DFT results

AMSET without the carriers' screening of phonons (r²SCAN's bands fitted to HSE06's, with spin-orbit coupling) predicts that AlSiCN (space group P3m1) has a μh (AMSET, 600 K) of 21 cm²/(V s), a maximum p-type power factor at 600 K from AMSET of 13.9 μW/(cm K²), a Seebeck coefficient calculated with AMSET at 600 K and a hole concentration of 10¹⁹ cm⁻³ of 445 uV/K, a peak p-type ZT at 600 K with an assumed lattice thermal conductivity of 0.61, an AMSET-calculated p-type mobility at 600 K along the axis with the second-highest mobility of 30 cm²/(V s) and a hole POP scattering rate at 600 K (undoped crystal) of 60.5 per ps.
DFT-r2SCAN gives tetragonal ordered Ge0.5Si0.5O2 (space group #82) a phononic thermal conductivity κph parallel to the crystallographic a axis at 300 K from the BTE at the r2SCAN level of 14.44 W/m·K, a lattice thermal conductivity along the b axis at 300 K (BTE, r2SCAN) of 14.44 W/m·K, a lattice contribution to the c-axis thermal conductivity at 300 K from Boltzmann transport theory at the r2SCAN level of 9.41 W/m·K, a κ-weighted median phonon MFP (r2SCAN, BTE, 300 K) of 22.5 nm, a lattice contribution to the thermal conductivity at 300 K (directional average, single isotope per element, r2SCAN + BTE) of 12.88 W/m·K and a four-phonon scattering rate of heat-carrying phonons normalized to their total rate at 300 K (Boltzmann equation, r2SCAN functional) of 35.5 %.
DFT-r2SCAN gives monoclinic AcHgIn (space group #12) a G-modulus of 28 GPa and a Young modulus of 71 GPa.
DFT-r2SCAN gives orthorhombic Sr2IrO3 (space group #71) a net magnetic moment μ of 0.0 Bohr magnetons per atom.
G0W0 with spin-orbit coupling gives γ-indium monoselenide (space group #160) a computed band gap of 1.4 eV. Experiment gives it a band gap of 1.32 eV (rhombohedral, indirect).
r²SCAN+rVV10 predicts that Bi2GeTe4 (space group R3m) has an atomic volume of 33 Å3/atom. As measured, Bi2GeTe4 (R-3m) has a volume of 29.61 Å³/atom (diffraction).
an independent-particle absorption spectrum (r²SCAN, shifted to HSE06's gap) predicts that rhombohedral Zn3BeS4 (space group #160) has a computed absorption onset relative to the band gap of 0.04 eV.
Boltzmann equation in r²SCAN+rVV10 gives Ba2MnTe3 (space group Pnma) a proportion of κL due to wave-like phonon tunnelling at 300 K (Boltzmann equation, r2SCAN) of 9.96 % and a mean fractional phonon linewidth at T = 300 K from r²SCAN Boltzmann transport calculations of 1.42 %.